Simulation summary

| compound | space group | case | theory | remark | result | experiment |
|---|---|---|---|---|---|---|
| monoclinic Zn$_2$Ge$_3$O$_8$ | C2/m | - | HSE06 | - | a-axis length 9.841 Å; unit-cell parameter b 5.691 Å; c 4.920 Å; density ρ 5.867 g/cm3; ⟨d$_{NN}$⟩ 1.885 Å; angle β between the conventional lattice vectors a and c 101.7 ° | Zn2Ge3O8 (ordered spinel, P4332): density 5.72 g/cm³ (X-ray density) |
| RhCo | C2/m | - | PBEsol | - | a-axis length 8.565 Å; unit-cell parameter b 2.607 Å; c 4.402 Å; density ρ 11.16 g/cm3; ⟨d$_{NN}$⟩ 2.506 Å; angle β between the conventional lattice vectors a and c 101.4 ° | - |
| tetragonal Fe$_3$Ta$_2$Ti | P4/mmm | Mn dopant on a Fe site (Mn$_{Fe}$) (14-fold site), 1 in 12 | PBEsol | - | a-axis length 2.989 Å; c 9.004 Å; mean dopant-site bond length (CN = 14) 2.753 Å; lattice volume change on a per-atom basis -0.040 % | - |
| orthorhombic MgTeMoO$_6$ | P2$_1$2$_1$2 | - | r²SCAN+rVV10 | - | a-axis length 5.020 Å; unit-cell parameter b 5.255 Å; c 8.816 Å; density ρ 4.911 g/cm3; ⟨d$_{NN}$⟩ 1.842 Å; mean interlayer distance 8.816 Å | a = 5.038, b = 5.269, c = 8.899 Å (296 K, diffraction, on the paper's own axes) |
| HfNb6AlC4 | P-6m2 | - | r2SCAN | - | a-axis length 3.139 Å; c 19.67 Å | - |
| orthorhombic ZnHf$_5$ | Cmmm | Zr dopant on a Hf site (Zr$_{Hf}$) (site 1 of 3), 1 in 30 | r2SCAN | - | a-axis length 4.381 Å; unit-cell parameter b 13.02 Å; c 4.369 Å; mean dopant-site bond length (CN = 12) 3.079 Å; lattice volume change on a per-atom basis 0.134 % | - |
| Pd2NiSn4 | R-3m | - | r2SCAN | - | a-axis length 4.210 Å; c 27.67 Å; density ρ 8.755 g/cm3; ⟨d$_{NN}$⟩ 2.641 Å; smallest interatomic separation 2.598 Å | - |
| La4O | R-3m | - | PBEsol | - | a-axis length 7.202 Å; c 8.844 Å | - |
| monoclinic ordered Sr$_{0.25}$Ca$_{0.75}$SnO$_3$ | Pm | Al dopant on a Sn site (Al$_{Sn}$) (site 2 of 2), 1 in 8 | r2SCAN | - | a-axis length 5.544 Å; unit-cell parameter b 7.900 Å; c 5.653 Å; mean dopant-site bond length (CN = 6) 1.945 Å; lattice volume change on a per-atom basis -1.851 % | - |
| rhombohedral Zr$_3$O | R$\bar{3}$c | W dopant on a Zr site (W$_{Zr}$), 4.17% W | r2SCAN | - | a-axis length 5.645 Å; c 15.50 Å; mean dopant-site bond length (CN = 2) 2.181 Å; lattice volume change on a per-atom basis -1.389 % | - |
| hexagonal Cr$_5$Ge$_3$C | P6$_3$/mcm | Mn dopant on a Cr site (Mn$_{Cr}$) (8-fold site), 1 in 20 | PBEsol | - | a-axis length 6.992 Å; c 4.922 Å; mean dopant-site bond length (CN = 8) 2.455 Å; lattice volume change on a per-atom basis -0.036 % | - |
| monoclinic SnHgAg$_2$Se$_2$Te$_2$ | C2 | Cu dopant on an Ag site (Cu$_{Ag}$), 1 in 8 | r2SCAN | - | a-axis length 13.90 Å; unit-cell parameter b 6.244 Å; c 6.235 Å; mean dopant-site bond length (CN = 4) 2.507 Å; lattice volume change on a per-atom basis -1.581 % | - |
| ReZrSe$_4$ | - | Bi dopant on a Re site (Bi$_{Re}$) in a sheet, 1 in 6 | r2SCAN | - | a-axis length 7.225 Å; unit-cell parameter b 12.49 Å; thickness between the outermost atoms 3.728 Å; mean dopant-site bond length (CN = 7) 2.976 Å; areal strain based on area per atom 5.290 % | - |
| monoclinic Zn$_3$CuSr | C2/c | K dopant on a Sr site (K$_{Sr}$), 1 in 6 | r2SCAN | - | a-axis length 6.274 Å; unit-cell parameter b 10.06 Å; c 6.176 Å; mean dopant-site bond length (CN = 17) 3.372 Å; lattice volume change on a per-atom basis 0.402 % | - |
| tetragonal TaTi$_2$ZrGe$_2$ | P4mm | - | r2SCAN | - | a-axis length 3.721 Å; c 7.391 Å; density ρ 8.326 g/cm3; ⟨d$_{NN}$⟩ 2.681 Å; avg. distance from Ta to its 5 NNs 2.749 Å | - |
| triclinic Ga$_2$In$_4$N$_5$As | P1 | - | r2SCAN | - | a-axis length 3.481 Å; unit-cell parameter b 5.873 Å; c 9.443 Å | - |
| monoclinic Al$_8$La$_3$Sr | Cm | - | r2SCAN | - | a-axis length 9.987 Å; unit-cell parameter b 5.766 Å; c 9.986 Å | - |
| orthorhombic ordered Cd$_{0.75}$Zn$_{0.25}$Se$_{0.5}$Te$_{0.5}$ | Amm2 | - | r2SCAN | - | a-axis length 4.390 Å; unit-cell parameter b 8.866 Å; c 12.45 Å | - |
| tetragonal AgPd$_3$Ca$_2$As$_4$ | P$\bar{4}$m2 | Cd dopant on an Ag site (Cd$_{Ag}$), 1 in 4 | r2SCAN | - | a-axis length 4.343 Å; c 10.45 Å; mean dopant-site bond length (CN = 4) 2.684 Å; lattice volume change on a per-atom basis 0.608 % | - |
| orthorhombic Ba$_3$SiO | Imma | - | r2SCAN | - | a-axis length 7.561 Å; unit-cell parameter b 10.78 Å; c 7.575 Å | - |
| orthorhombic In$_7$P$_3$As$_4$ | Imm2 | - | r2SCAN | - | a-axis length 4.259 Å; unit-cell parameter b 29.81 Å; c 6.016 Å | - |
| monoclinic Sn$_3$Pb$_3$Se$_2$Te$_4$ | Cm | Na dopant on a Pb site (Na$_{Pb}$) (site 3 of 3), 1 in 9 | r2SCAN | doubtful: the k-mesh, or the interpolation on it, may be too coarse | a-axis length 15.03 Å; unit-cell parameter b 4.457 Å; c 12.73 Å; mean dopant-site bond length (CN = 6) 3.209 Å; lattice volume change on a per-atom basis -2.181 % | - |
| Mo2S2SeTe | - | sheet | r2SCAN | - | a-axis length 3.309 Å; unit-cell parameter b 5.705 Å; thickness between the outermost atoms 3.516 Å | - |
| NbV4Fe5 | P4/mmm | Ru substituting for Fe (14-fold site), 1 in 20 | r2SCAN | doubtful | a-axis length 2.944 Å; c 15.07 Å; mean dopant-site bond length (CN = 14) 2.727 Å; lattice volume change on a per-atom basis -0.057 % | - |
| zinc-blende CdTe | - | Mo dopant on a Cd site (Mo$_{Cd}$), 1 in 16 | r2SCAN | doubtful: a missing or small moment may come from starting with too little spin, or none | a-axis length 6.540 Å; mean dopant-site bond length (CN = 4) 2.662 Å; lattice volume change on a per-atom basis -1.049 % | - |
| double perovskite NbAlSr$_2$O$_6$ | - | Pd dopant on a Nb site (Pd$_{Nb}$), 1 in 4 | r2SCAN | - | a-axis length 7.772 Å; mean dopant-site bond length (CN = 6) 1.979 Å; lattice volume change on a per-atom basis -0.578 % | - |
| monoclinic NbBa$_2$N$_3$ | C2/c | - | r2SCAN | - | a-axis length 6.175 Å; unit-cell parameter b 11.82 Å; c 13.28 Å | a = 6.132 Å (diffraction, on the paper's own axes) |
| Ti3W3Al2C4 | P3m1 | - | r2SCAN | - | a-axis length 3.025 Å; c 18.71 Å | - |
| tetragonal In$_2$Ba$_3$O$_4$S$_2$ | I4/mmm | - | HSE06 | - | a-axis length 4.305 Å; c 23.78 Å; density ρ 5.799 g/cm3; ⟨d$_{NN}$⟩ 2.453 Å; smallest interatomic separation 2.187 Å | - |
| ZrCrNi4 | F-43m | - | PBEsol | not the ground state | a-axis length 6.702 Å | - |
| monoclinic AuCdTi$_2$ | P2$_1$/m | - | r2SCAN | - | a-axis length 6.368 Å; unit-cell parameter b 3.271 Å; c 13.59 Å; density ρ 9.505 g/cm3; ⟨d$_{NN}$⟩ 2.776 Å; angle β between the conventional lattice vectors a and c 90.13 ° | - |
| rhombohedral MnPbMg$_2$O$_6$ | R3 | Li dopant on a Mg site (Li$_{Mg}$) (site 1 of 2), 1 in 8 | r2SCAN | - | a-axis length 5.184 Å; c 13.77 Å; mean dopant-site bond length (CN = 6) 2.127 Å; lattice volume change on a per-atom basis -0.630 % | - |